Computed values

LDA (VWN) gives CrCo4Ga3 (#123) an electronic DOS in a window of about ±0.2 eV centered on the Fermi energy of 0.739 states/eV per atom, a spin polarization near the Fermi level of 57.59 % and a largest atomic spin magnetic moment of 1.386 μ_B.
rVV10 predicts that C5H5NO3 (Pnma) (remark: without LO-TO splitting) has a maximum zone-center phonon frequency (no LO-TO splitting) of 3132 cm-1.
r2SCAN predicts that YZn2Al (#194) (on the lattice of YPd2Al) has an electronic DOS in a window of about ±0.2 eV centered on the Fermi energy of 0.202 states/eV per atom, an arithmetic mean of the Voigt and Reuss shear moduli of 48.35 GPa, a Young's modulus (Voigt–Reuss–Hill average) of 120.8 GPa, an elastic stiffness c11 of 152.2 GPa, an elastic stiffness c12 of 61.43 GPa and an elastic stiffness c13 of 52.64 GPa.
r2SCAN predicts that Ca2LaNbO6 (#14) (+1% uniaxial strain along [001]) (remark: doubtful) has a hole effective mass m_h* harmonically averaged over directions of 3.331 m_0.
PBEsol gives FeCoPtNi (#10) (+1% biaxial strain in the (100) plane) a magnetic moment per atom of 1.37 μB per atom. Experimentally, unstrained Fe0.25Co0.25Ni0.25Pt0.25 (alloy, Fm-3m) has a saturation moment per atom of 1.456 μB (50 K, isothermal magnetization curve).
PBEsol predicts that TiAu2 (#139) (+0.75% biaxial strain in the (110) plane) has a volume of 16.8 A^3/atom. As measured, unstrained TiAu2 (I4/mmm) has a volume of 16.74 Å³/atom (diffraction).
PET-MAD-S 1.6+D3(BJ) (machine-learned potential) gives Lu2S3 (R-3m) a volume of 24.7 A^3/atom.
AM05 predicts that Ta2IrCo3Ni2 (#65) has an electronic DOS in a window of about ±0.2 eV centered on the Fermi energy of 0.680 states/eV per atom, a spin polarization near the Fermi level of -46.39 % and a largest atomic spin magnetic moment of 0.452 μ_B.